DFT results

At the HSE06 level, Zr2Ta3Nb3O12 in P1 (remark: doubtful: it includes the strain energy of another functional's geometry) shows an enthalpy of mixing ΔH_mix from the R-3 end members ZrNb3O6 and ZrTa3O6 of -4.564 meV atom⁻¹.
At the HSE06 level, SrTaNO2 in I4cm, tetragonal shows a bulk modulus B0 of 141 GPa.
In the lab, ZnSiAs2 (I-42d) shows a formation enthalpy of -92.9 kJ/mol. According to r2SCAN, ZnSiAs2 in R3m, rhombohedral has an E_f of -0.17 eV per atom.
According to LDA, Ti2WMoS2Se6 in Pmm2, orthorhombic has a computed bandgap energy of 0.00 eV.
Experimentally, LaNbO4 (C2/c) has an optical gap of 4.35 eV (from a fit that allows for excitons, at an unstated temperature, by diffuse reflectance, on a powder). At the HSE06 level, LaNbO4 in P21/c shows a computed smallest direct gap of 3.562 eV.
According to PET-OMAD-S (machine-learned potential), CuHg2AlS4 in I-4 has a G_Hill of 21.92 GPa, a modulus of elasticity (Hill average) of 59.60 GPa, a second-order elastic constant C11 of 89.03 GPa, a second-order elastic constant C12 of 63.21 GPa, a second-order elastic constant C13 of 61.93 GPa and a second-order elastic constant C33 of 84.62 GPa.
According to AM05, Ga5PAs3Sb in R3m, rhombohedral (uniaxial strain ε = +0.75% along [11-20]) has a strain energy of 0.371 meV atom⁻¹ and a uniaxial stress σ (positive in tension) of 0.681 GPa.
At the r2SCAN+SOC level, Nb2Cr3Mo in R-3m, rhombohedral (under biaxial strain of +1% in the (0001) plane) shows an average volume per atom of 14.7 Å³/atom.
According to PBEsol, Mg2SeTe in R-3m, rhombohedral (under an applied pressure of 4 GPa) has a frequency of the lowest Γ-point optical mode (negative values denote imaginary frequencies) of 94.77 1/cm.
According to SevenNet-0 (machine-learned potential), La2Pt2Mg in Immm (remark: doubtful: it relaxed to a cell whose proportions differ from the given one's by over 8%) has a G_Hill of 14.45 GPa, a modulus of elasticity (Hill average) of 40.95 GPa, a Poisson's ratio νH in the Hill approximation of 0.417, a polycrystalline longitudinal sound velocity of 3.293 km s⁻¹, a vt (polycrystal) of 1.241 km s⁻¹ and a θD from the mean sound velocity of 144.3 K.
At the PBEsol level, NbTi5C6 in P-3m1, trigonal (uniaxial strain ε = +1.5% along [0001]) shows a computed bandgap energy of 0.00 eV.
In the lab, CaMoO4 (I41/a) shows a volume of 12.99 Å³/atom (298 K, diffraction). According to PET-OMAD-S (machine-learned potential), scheelite-type CaMoO4 in I41/a, tetragonal has an average volume per atom of 12.8 Å³/atom.